Fr2CuAgTiSe4 (C222, orthorhombic) by TM → E_f -0.94 eV atom⁻¹
8H-silicon carbide, +3% uniaxial strain along [1-100], other dimensions held by LDA → computed band-gap energy 1.57 eV [experiment: unstrained SiC (8H, P63mc): band gap = 2.86 eV (indirect, exciton gap)]
Ti6NbMo2Ni3 (Cmmm, orthorhombic) by PBEsol (remark: doubtful: it relaxed to a cell whose proportions differ from the given one's by over 8%) → D(E) averaged from about 0.4 eV below to about 0.4 eV above E_F 1.001 states/eV per atom, Hill-averaged shear modulus G_H 55.30 GPa, isotropic Young's modulus in the Voigt–Reuss–Hill (VRH) scheme 149.5 GPa, maximum phonon frequency at Γ (simulation cell) 292.6 1/cm, excess enthalpy over a mechanical mixture of P4/mmm Ti2NbNi and P4/mmm Ti2MoNi 8.201 meV/atom, isotropic Poisson ratio (VRH) 0.352
CaMgSi2Ge (Pm, monoclinic) by r2SCAN → computed band-gap energy 0.00 eV
RbKHgTe (F-43m, cubic) by PET-OMat-S (machine-learned potential) (remark: without LO-TO splitting) → ω_max(Γ) 90 1/cm
2H β-gallium selenide, +0.75% uniaxial strain along [1-100] by LDA → computed minimum direct band gap 0.747 eV [experiment: unstrained GaSe (P63/mmc): smallest direct gap = 1.97 eV (powder, diffuse reflectance)]
Ba2CoAgC (P4/mmm, tetragonal), at 3 GPa by PBEsol → D(E) averaged from about 0.2 eV below to about 0.2 eV above E_F 0.569 states/eV per atom
ReB2-type ruthenium diboride by r²SCAN+SOC → volume per atom 8.9 Å³/atom [experiment: RuB2 (Pmmn): volume = 8.97 Å³/atom (diffraction)]